Simulation summary

r2SCAN gives Al substituting for Be in BeZn2S3 (Imm2) (1 in 5) a lattice parameter a of 3.717 angstrom, a lattice parameter b of 11.15 angstrom, a unit-cell parameter c of 5.226 angstrom, an average bond length at the dopant site (4 nearest neighbors) of 2.284 angstrom and a volume change per atom of 1.907 %. LDA gives Mg2Rh2Si (P4/mbm) (remark: doubtful: it includes the strain energy of another functional's geometry) a formation energy from the elements of -0.65 eV atom⁻¹. optB88-vdW gives substitutional mercury on the zinc site in PtSrZn (P-6m2) (1 in 8) a density of electronic states g(E) within roughly 0.4 eV on either side of the Fermi level of 0.387 states/eV per atom. HSE06 gives substitutional nitrogen on the oxygen site in BaO2Rb2 (C2/m) (1 in 14) (remark: doubtful: it includes the strain energy of another functional's geometry) a substitution energy of 4.77 eV. PBEsol gives a neutral Se interstitial in MnSe (I-4m2) (32-atom cell, Se-rich) a defect formation energy of 0.72 eV. PBEsol predicts that a neutral chromium-site vacancy in CrPd6V (P4/mmm) (32-atom cell) has a density of electronic states g(E) within roughly 0.4 eV on either side of the Fermi level of 1.038 states/eV per atom, a spin polarization near EF of 34.52 %, a total magnetic moment per cell of 9.107 μ_B and a maximum spin magnetic moment on a single atom of 3.033 μ_B. r²SCAN+rVV10 predicts that V substituting for Ti in TiAlN (I-4m2) (1 in 10) has a density of electronic states g(E) within roughly 0.4 eV on either side of the Fermi level of 0.474 states/eV per atom. PET-OMAD-S (machine-learned potential) gives a neutral indium interstitial in indium arsenide (InAs) (P42/mnm) (32-atom cell, In-rich) a defect formation energy of 1.07 eV. PBEsol gives substitutional germanium on the silicon site in plutonium monosilicide (PuSi) (Pnma) (12.5% Ge) a lattice parameter a of 7.842 angstrom, a lattice parameter b of 3.827 angstrom, a unit-cell parameter c of 5.630 angstrom, an average bond length at the dopant site (2 nearest neighbors) of 2.471 angstrom and a volume change per atom of 0.962 %. v2-sregTM gives a neutral phosphorus-site vacancy in PPt3Sr (Pm) (30-atom cell) a density of electronic states g(E) within roughly 0.4 eV on either side of the Fermi level of 0.378 states/eV per atom. PET-MAD-S 1.6 (machine-learned potential) gives Al3RuSn2Y3 (P-62m) (remark: without LO-TO splitting) a highest Γ-point phonon frequency of 351 cm^-1. PET-OMat-S (machine-learned potential) gives substitutional chromium on the vanadium site in D022 Pt3V (I4/mmm) (1 in 9) a substitution energy of 0.91 eV. r2SCAN predicts that Al2O7Rb2Sb2(10-10) surface (P-3m1) (14.8 Å film) has an average nearest-neighbor distance ⟨dNN⟩ of 1.963 angstrom, a separation of the film's two opposite outermost atomic planes of 13.59 angstrom and a minimum atomic pair distance r_min of 1.685 angstrom. r2SCAN gives AgBiSr(110) surface (F-43m) (10.0 Å film) an electron affinity of 3.35 eV. In experiments on AgGaSe2 (I-42d), the volume is 24.42 Å³/atom (diffraction). SOGGA gives chalcopyrite silver gallium selenide (I-42d) an average volume per atom of 24.0 Å³ per atom. PET-MAD-S 1.6 (machine-learned potential) predicts that Ca4PbTe5 (I4/mmm) has a lowest optical-branch frequency at the BZ center (negative for an imaginary mode) of 29.41 cm^-1.